According to LDA, the (100) Al4 N5 Y1 surface (space group C2/m) (slab thickness = 17.4 Å) has an ionization energy of 5.35 eV. At the PBEsol level, a (100)-cut slab of Ba1 Cl1 H1 (ca. 9 Å thick) shows an ionization energy of 4.80 eV. According to HSE06@PBE, a sheet of Bi2Te2S (space group R3m) (1 layer) (remark: doubtful) has an ionization energy of 5.62 eV. Experiment gives Cu1 In1 S2 (I-42d) an ionisation energy of 5.05 eV. At the SCAN level, the (112̄0) Cu1 In1 S2 surface (space group P3m1) (slab thickness = 5.9 Å) shows an ionization energy of 5.17 eV. According to PBE, the (001) Ge-I surface (hydrogen-terminated film, 8.5 Å thick) has an ionization energy of 4.81 eV. According to PBEsol, the (010) Ge4 Se2 Sn1 Te3 surface (space group Cm) (slab thickness = 8.2 Å) has an ionization energy of 4.69 eV. According to PBE, the (010) Ga3 In2 P5 surface (space group Cm) (slab thickness = 4.0 Å) has an ionization energy of 5.51 eV. At the HSE06 level, the (100) surface of ZrGeO4 (space group I-4m2) (5.7 Å film) shows an ionization energy of 7.50 eV. At the PBE level, the (010) γ-AlH₃ surface (slab thickness = 3.7 Å) shows an ionization energy of 6.19 eV. According to PBE, a sheet of Hf3ZrSe8 has an ionization energy of 5.59 eV. In the lab, Sn3N4 (Fd-3m) shows an ionisation energy of 5.9 eV (film). According to HSE06, the (0001) beta-Sn₃N₄ surface (slab thickness = 6.9 Å) has an ionization energy of 6.57 eV. According to PBEsol, the (010) Al1 As1 In2 Sb2 surface (space group Imm2) (slab thickness = 13.2 Å) has an ionization energy of 4.54 eV. According to PBE+D3(BJ), a sheet of In2S3 (space group R-3m) (3 layers) has an ionization energy of 6.61 eV. At the PBEsol level, the (101) Cu2 S2 Sr1 surface (space group I4/mmm) (slab thickness = 10.7 Å) shows an ionization energy of 4.48 eV. In the lab, InSb (F-43m) shows an ionisation energy of 4.8 eV (sum of gap and electron affinity). At the PBE level, the (112̄0) wurtzite InSb surface (slab thickness = 11.4 Å) shows an ionization energy of 4.62 eV. According to LDA, the (001) O4 Ti1 Zr1 surface (space group P2/c) (slab thickness = 5.2 Å) has an ionization energy of 6.35 eV.